DFT results

Within r2SCAN, RuRh (P-6m2) is found to have a shear modulus of elasticity of 148 GPa and a Young's modulus (Y) of 384 GPa.
Within r2SCAN, GaRh₆LaGe₃ (No. 187) is found to have a shear modulus of elasticity of 76 GPa and a Young's modulus (Y) of 200 GPa.
Within r2SCAN, Cs3AuGe4 (Pmmn) is found to have a shear modulus of elasticity of 9 GPa and a Young's modulus (Y) of 24 GPa.
ZnLa₃O₆ (No. 36) was studied in r2SCAN, where its shear modulus of elasticity equals 37 GPa and its Young's modulus (Y) equals 99 GPa.
Within r2SCAN+rVV10, CrTiC₂ (No. 194) is found to have a shear modulus of elasticity of 195 GPa and a Young's modulus (Y) of 470 GPa.
Within r2SCAN, Ni7VS16 (R-3) is found to have a shear modulus of elasticity of 70 GPa and a Young's modulus (Y) of 167 GPa.
Within r2SCAN, W₁₂NbSc₇O₄₈ (No. 1) is found to have a shear modulus of elasticity of 25 GPa and a Young's modulus (Y) of 61 GPa.
Within r2SCAN+rVV10, LiNiPO4 (Pnma) is found to have a shear modulus of elasticity of 70 GPa and a Young's modulus (Y) of 176 GPa.
La2Sn2O7 (P-1) was studied in r2SCAN, where its shear modulus of elasticity equals 40 GPa and its Young's modulus (Y) equals 107 GPa.
Li2BeSiO4 (Pc) was studied in r2SCAN+rVV10, where its shear modulus of elasticity equals 79 GPa and its Young's modulus (Y) equals 194 GPa.
Within r2SCAN+U, ScNi₈B₁₅O₃₂ (No. 1) is found to have a shear modulus of elasticity of 108 GPa and a Young's modulus (Y) of 273 GPa.
Within r2SCAN, FeZrP (No. 62) is found to have a shear modulus of elasticity of 102 GPa and a Young's modulus (Y) of 252 GPa.
Within r2SCAN, InNi₇S₁₆ (No. 148) is found to have a shear modulus of elasticity of 59 GPa and a Young's modulus (Y) of 146 GPa.
Within r2SCAN, Hf₄BaN₆ (No. 11) is found to have a shear modulus of elasticity of 54 GPa and a Young's modulus (Y) of 144 GPa.
Within r2SCAN, Sn₂BaP₂ (No. 166) is found to have a shear modulus of elasticity of 33 GPa and a Young's modulus (Y) of 79 GPa.
Ba₂P₂O₇ (barium pyrophosphate) (No. 62) was studied in r2SCAN+rVV10, where its shear modulus of elasticity equals 29 GPa and its Young's modulus (Y) equals 76 GPa.
Within r2SCAN+rVV10, CdHg₂Te₃ (No. 9) is found to have a shear modulus of elasticity of 13 GPa and a Young's modulus (Y) of 36 GPa.
Ca2PtN2 (I4/mmm) was studied in r2SCAN, where its shear modulus of elasticity equals 56 GPa and its Young's modulus (Y) equals 140 GPa.
Within r2SCAN, MnCo2Ga4 (Immm) is found to have a shear modulus of elasticity of 64 GPa and a Young's modulus (Y) of 164 GPa.
CuTi₂Sb₃ (No. 115) was studied in r2SCAN, where its shear modulus of elasticity equals 54 GPa and its Young's modulus (Y) equals 138 GPa.
Measurements on GaSb (F-43m) find a shear modulus of 34.2 GPa (isotropic average of measured elastic constants) and a Young's modulus of 76 GPa (sphalerite). Within r2SCAN, zinc-blende GaSb (F-43m) is found to have a shear modulus of elasticity of 35 GPa and a Young's modulus (Y) of 86 GPa.
La2Ni3Ge (P-6m2) was studied in r2SCAN, where its shear modulus of elasticity equals 30 GPa and its Young's modulus (Y) equals 80 GPa.
Within PBEsol, Bi₂OsTi₄ (No. 140) is found to have a shear modulus of elasticity of 53 GPa and a Young's modulus (Y) of 135 GPa.
Within r2SCAN, clinokurchatovite MgCaB₂O₅ is found to have a shear modulus of elasticity of 61 GPa and a Young's modulus (Y) of 155 GPa.